DFT results

Q: What does PBEsol give for Pb3SSe2 in P-3m1?
A: The volume is 27 Å³ per atom.

Task: estimate the rVV10 result for TiPtSe4 in C2/m.
Answer: volume 22 Å³ per atom

Task: estimate the HSE06 result for Rh3Sn4 in P-1.
Answer: volume 20 Å³ per atom

Q: What does PBEsol give for Pd2In in C2/m?
A: The volume is 16 Å³ per atom.

Q: What does r2SCAN give for ordered In0.75Ga0.25N in R-3m?
A: The volume is 12 Å³ per atom.

Task: estimate the rigid-ion Morse (force field) result for stannic oxide in Pnma.
Answer: volume 14 Å³ per atom
Experiment gives SnO2 (P42/mnm) a volume of 11.91 Å³/atom (diffraction).

Q: What does SevenNet-0 (machine-learned potential) give for BaSrSbI in R3m?
A: The volume is 43 Å³ per atom.

Q: What does PET-MAD-S 1.6 (machine-learned potential) give for RbNa2P in Pmmn?
A: The volume is 29 Å³ per atom.

Q: What does MACE-MPA-0 (machine-learned potential) give for InTaO4 in C2?
A: The volume is 13 Å³ per atom.
Experiment gives InTaO4 (P2/c) a volume of 11.98 Å³/atom (diffraction).

Task: estimate the r2SCAN result for Nb6SnGeC2 in Amm2.
Answer: volume 15 Å³ per atom

Q: What does r2SCAN give for Mg3TiCo4 in P4/mmm?
A: The volume is 13 Å³ per atom.

Task: estimate the r2SCAN result for Co3Al in Fm-3m.
Answer: volume 11 Å³ per atom

Task: estimate the EAM (force field) result for Pt7Ag2 in P-31m.
Answer: volume 15 Å³ per atom

Task: estimate the PBEsol result for PtTe5 in Cmmm.
Answer: volume 29 Å³ per atom

Task: estimate the r2SCAN result for Ag4Cu in P4/nmm.
Answer: volume 16 Å³ per atom

Task: estimate the PET-OMat-S (machine-learned potential) result for Cs2KRbCa4Bi4 in I4mm.
Answer: volume 45 Å³ per atom

Q: What does PET-OMat-S (machine-learned potential) give for Ga4Al2PSb5 in R3?
A: The volume is 28 Å³ per atom.

Q: What does r²SCAN+D3(BJ) give for In4Sb4Se3S in Cm?
A: The volume is 33 Å³ per atom.

Task: estimate the PET-OMat-S (machine-learned potential) result for CuRhCo12Pd2 in Imm2.
Answer: volume 12 Å³ per atom

Q: What does SevenNet-0 (machine-learned potential) give for CrAu8Ag2 in P-1 (remark: not the ground state)?
A: The volume is 18 Å³ per atom.

Task: estimate the r2SCAN result for BaGeN2 in I-42d.
Answer: volume 16 Å³ per atom

Task: estimate the SevenNet-0 (machine-learned potential) result for BaMgPtGe2 in I-4m2.
Answer: volume 22 Å³ per atom

Task: estimate the GFN1-xTB (tight binding) result for ordered Zr0.75Ti0.25Se2 in P-3m1 (remark: doubtful: it relaxed to a cell whose proportions differ from the given one's by over 8%).
Answer: volume 23 Å³ per atom

Task: estimate the r2SCAN result for ZrPdIn2 in P4/mmm.
Answer: volume 20 Å³ per atom